First-principles data

Task: estimate the r²SCAN+D3(BJ)-ATM result for C2H6Cd in P2_1/c (at 1 gigapascals).
Answer: volume per atom 9.3 Å3/atom
Measurements on C2H6Cd (P21/c) at ambient pressure find a volume of 11.16 Å³/atom (150 K, diffraction).

Q: What does r²SCAN+D3(BJ) give for elemental fluorine (F) in Fmmm?
A: The volume per atom is 13.4 Å3/atom.

Q: What does DFT-r2SCAN give for Os4Pt5 in I4/mmm?
A: The volume per atom is 14.7 Å3/atom.

Q: What does DFT-r2SCAN give for BiLaSbY in R3m?
A: The volume per atom is 33.4 Å3/atom.

Task: estimate the TM result for AuCu3-type uranium trialuminide ([001] axis strained uniaxially by +0.75%) (remark: not the ground state).
Answer: volume per atom 19.0 Å3/atom
Experiment gives unstrained UAl3 (Pm-3m) a volume of 19.23 Å³/atom (diffraction).

Task: estimate the MACE-MPA-0 (machine-learned potential) result for Mn4Fe in I4/m (remark: doubtful: it relaxed to a cell whose proportions differ from the given one's by over 8%).
Answer: volume per atom 11.0 Å3/atom

Task: estimate the CAM-B3LYP result for AlIn2O6Sc in C2/m.
Answer: volume per atom 11.0 Å3/atom

Task: estimate the PBEsol+D3 result for tetrabromogermane (GeBr4) in I-42m (at 6 gigapascals).
Answer: volume per atom 24.6 Å3/atom
In experiments on GeBr4 (P21/c) at ambient pressure, the volume is 34.68 Å³/atom (93 K, diffraction).

Q: What does rev-vdW-DF2 give for C3Ge4Si in Pmm2 (at 2 gigapascals)?
A: The volume per atom is 16.5 Å3/atom.

Task: estimate the DFT-r2SCAN result for NbO8Ti2V in P2/m (biaxial ε∥ = +1%, (001) plane).
Answer: volume per atom 10.9 Å3/atom

Task: estimate the DFT-PBEsol result for dizirconium carbide (Zr2C) in P-3m1.
Answer: volume per atom 16.9 Å3/atom

Q: What does DFT-r2SCAN give for Cd5S2Se3SnTe in Cm?
A: The volume per atom is 23.6 Å3/atom.

Task: estimate the PET-OMat-S (machine-learned potential) result for Ni7Rh in Fm-3m (biaxial ε∥ = -2.4%, (001) plane).
Answer: volume per atom 11.0 Å3/atom

Task: estimate the rev-vdW-DF2 result for HfRe2S3Se2Te in Cm.
Answer: volume per atom 20.5 Å3/atom

Q: What does PET-OMat-S (machine-learned potential) give for Mo3NiRu2 in P-6m2?
A: The volume per atom is 14.4 Å3/atom.

Task: estimate the SevenNet-0 (machine-learned potential) result for L12 AgCu3.
Answer: volume per atom 13.4 Å3/atom